Simulation summary

- TiGaCl₆ in R3, No. 146, 2D form, 1-layer-thick film: r²SCAN magnetic moment 0.12 μB per atom
- (100) SmPd₂Ga₂ surface in I4/mmm, No. 139, film 4.1 angstroms in thickness: LDA magnetic moment 1.19 μB per atom
- FeNiCl₄ in C2/m, No. 12, 2D form, 2 layers thick: rev-vdW-DF2 magnetic moment 1.00 μB per atom
- FeCo₃, (001) slab, roughly 8 Å in thickness, corresponding to a {111} face of the cubic parent: vdW-DF-cx magnetic moment 1.86 μB per atom
- Co₂NiAl₃ in P3̄m1, No. 164: GGA-PBE magnetic moment 0.19 μB per atom
- ordered TiCl₁.₅Br₁.₅ in Cm, No. 8: optB88-vdW magnetic moment 0.25 μB per atom
- ThCo₂As₂ in P4/nmm, No. 129: GGA-PBEsol magnetic moment 0.12 μB per atom
- (0001) hcp Co surface in P6₃/mmc, No. 194, film 5.9 angstroms in thickness: GGA-PBEsol magnetic moment 1.71 μB per atom
- CrGeTe2 in Pnnm: HSE magnetic moment 1.01 μB per atom
- (001) tetragonal rutile VO₂ surface, film 7.0 angstroms in thickness: AM05 magnetic moment 0.19 μB per atom
- (112̄0) CoAg surface in P6̄m2, No. 187, film 6.8 angstroms in thickness: GGA-PBE magnetic moment 0.85 μB per atom
- Co₂B, (101) slab, approximately 8 Å thick: GGA-PBEsol magnetic moment 0.66 μB per atom
- Ru₃HgC in R3̄m, No. 166: GGA-PBEsol magnetic moment 0.00 μB per atom
- FeCoNi in P3m1: GGA-PBE magnetic moment 1.56 μB per atom; vs measured: Fe0.3333Co0.3333Ni0.3333 (alloy, Fm-3m): saturation moment per atom = 1.7 μB (5 K, SQUID magnetometry)
- Pt₂Ni₂Pd in Cm, No. 8: rSCAN magnetic moment 0.57 μB per atom
- (112̄0) EuZn₂PAs surface in P3m1, No. 156, film 6.1 angstroms in thickness: GGA-PBEsol magnetic moment 1.40 μB per atom
- (112̄0) MnFePtNi surface in R3m, No. 160, film 6.7 angstroms in thickness: GGA-PBEsol (remark: not the ground state) magnetic moment 1.80 μB per atom
- (100) CoFe surface in Cmmm, No. 65, film 4.2 angstroms in thickness: WC magnetic moment 2.30 μB per atom
- Co₃FeNi₂P₄ in Pm, No. 6: GGA-PBEsol magnetic moment 0.06 μB per atom
- (112̄0) CoRhAl surface in P3m1, No. 156, film 4.0 angstroms in thickness: AM05 magnetic moment 0.59 μB per atom
- (111) Rb₂OsBr₆ surface in Fm3̄m, No. 225, film 17.9 angstroms in thickness: GGA-PBEsol magnetic moment 0.22 μB per atom
- MnFeNi₆ in Fm3̄m, No. 225: LDA magnetic moment 1.15 μB per atom
- TiCo in Pm-3m: r²SCAN magnetic moment 0.45 μB per atom
- ferrite (Fe), (111) face, film 4.1 angstroms in thickness: GGA-PBE magnetic moment 2.70 μB per atom